## Ru2CuAl6 [Immm]
HSE06 results
calculated bandgap energy: 0.0 eV

## MoPt12 [Im-3]
LDA results
calculated bandgap energy: 0.0 eV

## 3R-Lu2CCl2, uniaxial strain ∥ [1-100]: +2%
rev-vdW-DF2 results
calculated bandgap energy: 0.9 eV

## GeSc4Se7 [P-3m1], [11-20] axis strained by +2.25%, remaining dimensions unchanged
rev-vdW-DF2 results
calculated bandgap energy: 1.0 eV

## Mn3Pt12Cu [P4/mmm]
PBEsol results
calculated bandgap energy: 0.0 eV

## KAgGe2H6 [Pm]
vdW-DF3-opt2 results
remark: doubtful: it relaxed to a cell whose proportions differ from the given one's by over 8%
calculated bandgap energy: 1.7 eV

## Zn2NiO3 [P-3m1]
GW (G0W0 from HSE06) results
calculated bandgap energy: 3.2 eV

## PbHgTe2 [C2/m], (010) in-plane biaxial strain of -0.8%
PBEsol results
calculated bandgap energy: 0.0 eV

## monoclinic sodium nickelate, (001) in-plane biaxial strain of +1.5%
r²SCAN results
remark: doubtful: the gap is so narrow that the bands may be crossed or inverted
calculated bandgap energy: 0.1 eV

## C6H14N4O4Te2 [P-1], pressure: 2 GPa
DD-RSH-CAM results
calculated bandgap energy: 3.6 eV

## Cs2HgSe2 [C2/m]
HSE06 results
calculated bandgap energy: 2.5 eV
measured: Cs2HgSe2 (Pbam): band gap = 2.9 eV (powder, diffuse reflectance)

## KLaIn2Cl6 [R3]
HSE06 results
calculated bandgap energy: 4.6 eV